DFT results

1. tetragonal ZrNiPt<sub>2</sub> [I4/mmm]: r2SCAN average volume per atom 15.3 Å3/atom
2. hcp elemental terbium [P6<sub>3</sub>/mmc]: r2SCAN average volume per atom 32.7 Å3/atom; vs expt.: volume = 31.97 Å³/atom (diffraction)